Simulation summary

Q: What does r2SCAN give for KSnAs (P63/mmc) (remark: doubtful: it includes the strain energy of another functional's geometry)?
A: The formation enthalpy is -0.23 eV/atom.

Q: What does PBE+rVV10L give for PbS2O5 (P2_1/c, monoclinic) (on the lattice of PbSe2O5)?
A: The m_e* is 2.31 m_0.

Task: estimate the rev-vdW-DF2 result for FeTe (P4/nmm, tetragonal) (on the lattice of FeSe).
Answer: ω_p ∥ c 4.362 eV, direction-averaged ρλ 15.15 10⁻¹⁶ Ω m², (ρλ)_ab 14.86 10⁻¹⁶ Ω m² and ρλ along the c-axis 15.76 10⁻¹⁶ Ω m²

Task: estimate the SevenNet-l3i5 (machine-learned potential) result for Al2S3 (R-3c) (remark: without LO-TO splitting).
Answer: highest Γ-point phonon frequency 408 1/cm

Task: estimate the rev-vdW-DF2 result for Pb4As2S5Te2 (R-3m, rhombohedral).
Answer: formation enthalpy -0.43 eV/atom

Task: estimate the r2SCAN result for TiHf2NbO8 (C2/m) (remark: doubtful).
Answer: density of states within about 0.4 eV of the Fermi energy 0.230 states/eV per atom and spin polarisation near the Fermi level 68.14 %

Measurements on unstrained WS2 (P63/mmc) find a highest zone-centre phonon of 438.3 cm⁻¹ (powder, 300 K, infrared reflectance).
Q: What does PBE+D3(BJ) give for WS2 (P63/mmc) (+2.4% biaxial strain in the (0001) plane) (remark: without LO-TO splitting)?
A: The highest Γ-point phonon frequency is 427 1/cm.

Task: estimate the LDA result for a 2D slab of CeTe3 (-1% biaxial strain in its plane) (remark: doubtful).
Answer: density of states within about 0.2 eV of the Fermi energy 1.608 states/eV per atom and spin polarisation near the Fermi level 79.78 %